Computed values

Compound; Symmetry; Case; expt.; Functional; Remark; Result
cubic VO; -; in the unit cell of VN; -; HSE06; -; largest spin moment on one atom 2.082 μB
Li2NiSiO4; Fmm2; -; -; PBEsol; -; "largest spin moment on one atom 1.523 μB; density of states within about 0.4 eV of the Fermi level 0.326 states/eV per atom"
ilmenite-type MnGeO3; R-3; -; ordered moment = 4.6 μB (for Mn, 4.2 K, time-of-flight neutron powder diffraction); PBE+U; -; largest spin moment on one atom 4.629 μB
barium monoferrite (Fe2BaS4); I4/m, No. 87; uniaxial strain ∥ [100]: +2%; -; r2SCAN; -; "largest spin moment on one atom 3.248 μB; energy relative to the unstrained cell 0.755 meV/atom; uniaxial stress, positive in tension 0.563 GPa"
CrVCl6; -; 2D form, uniaxially strained in-plane by +1%, normal to a shortest lattice vector, remaining dimensions unchanged; -; PBEsol; -; largest spin moment on one atom 2.864 μB
Al9Co2Eu; P6/mmm, No. 191; 15 GPa; -; SCAN; -; largest spin moment on one atom 6.647 μB
CoCaGeO4; Pnma, No. 62; -; -; r2SCAN; -; largest spin moment on one atom 2.700 μB
LaBiFe2O6; R3; -0.8% biaxial strain in the (0001) plane; -; HSE06; -; largest spin moment on one atom 4.035 μB
CoTi5Sb3; P63/mcm, No. 193; -; -; PBE; -; largest spin moment on one atom 0.000 μB
half-Heusler TbNiSb; F-43m; -; -; PBEsol; -; largest spin moment on one atom 5.899 μB
alpha-NaFeO2; R-3m; -; NaFeO2 (β, Pna21): ordered moment = 4.2 μB (for Fe, 290 K); SCAN; not the ground state; largest spin moment on one atom 4.132 μB
Mn3Na2K2O6; P-1, No. 2; -; -; r2SCAN; -; largest spin moment on one atom 3.550 μB
TiLaO3; P-3m1, No. 164; -; TiLaO3 (orthorhombic distorted perovskite, Pnma): ordered moment = 0.45 μB (for Ti); PBE; -; largest spin moment on one atom 0.889 μB
Pd3Co6Mn2V; R-3m, No. 166; -; -; PBE; -; largest spin moment on one atom 2.830 μB
Co2OF2; I4/mmm; -; -; r2SCAN; -; largest spin moment on one atom 2.620 μB
MnBr2; C2/m, No. 12; -; MnBr2 (trigonal, P-3m1): ordered moment = 5 μB (for Mn, 1.35 K); HSEsol; -; largest spin moment on one atom 4.534 μB